Computed values

hybrid DFT (HSE06) run on Nb3Te4Se2 (P3m1, trigonal) finished: maximum absolute site-projected moment within Nb spheres = 0.67 μB
hybrid DFT (HSE06) run on Ba5Pt2GaO11 (Pnma, orthorhombic) finished: maximum absolute site-projected moment within Pt spheres = 0.33 μB, maximum absolute site-projected moment within O spheres = 0.20 μB
hybrid DFT (HSE06) run on BaBi(PO4)2 (P-3, trigonal) finished: maximum absolute site-projected moment within Bi spheres = 0.13 μB
hybrid DFT (HSE06) run on neodymium cuprate (Nd2CuO4) (Cmce, orthorhombic) (remark: 4f moments left out) finished: maximum absolute site-projected moment within Cu spheres = 0.69 μB; vs experimental value: Nd2CuO4 (I4/mmm): ordered moment 0.4 μB (single crystal, for Cu, 78 K, neutron diffraction)